Computed values

1. AcTaO4 (C2/c): r2SCAN meta-GGA computed bandgap energy 4.84 eV
2. Rb2BaHfSi2O8 (P-3m1): HSE06 hybrid DFT computed bandgap energy 5.89 eV
3. molybdenum oxide (Mo2O5) (C2/c): r²SCAN+U computed bandgap energy 1.39 eV
4. Pb5Ge3O11 (P-6): HSE06 hybrid DFT computed bandgap energy 3.39 eV; vs lab value: Pb5Ge3O11 (P3): band gap = 3.2 eV (single crystal, approximate)
5. niobium oxide (NbO2) (I4_1/a): DD-r²SCANH with spin-orbit coupling computed bandgap energy 1.10 eV; vs lab value: NbO2 (distorted rutile, body-centred tetragonal, I41/a): band gap = 0.85 eV (film, optical absorption)
6. magnesium indium fluoride (MgInF3) (Pm-3m): HSE06 hybrid DFT computed bandgap energy 3.75 eV
7. CaSO4 (P-6m2): HSE06 hybrid DFT computed bandgap energy 4.68 eV
8. CsB2F7 (Fdd2): DFT (PBE) computed bandgap energy 7.31 eV
9. Tl2BrCl (R-3m): HSE06 hybrid DFT computed bandgap energy 2.83 eV
10. TlLu5Se8 (C2/m): HSE06 hybrid DFT computed bandgap energy 2.35 eV
11. sodium cobalt sulfide (NaCo3S5) (Cmcm): HSE06 hybrid DFT computed bandgap energy 0.00 eV
12. gold bromide (AuBr) (Cmcm): HSE06 hybrid DFT computed bandgap energy 2.68 eV
13. Cs2InGaBr6 (Fm-3m): HSE06 hybrid DFT computed bandgap energy 1.34 eV
14. barium silver lead sulfide (BaAg2PbS3) (P2/m): HSE06 hybrid DFT computed bandgap energy 1.78 eV
15. CsRb2As (P63mc): HSE06 hybrid DFT computed bandgap energy 0.43 eV
16. lithium nickel ruthenium oxide (Li3Ni2RuO6) (C2): r²SCAN+U computed bandgap energy 1.17 eV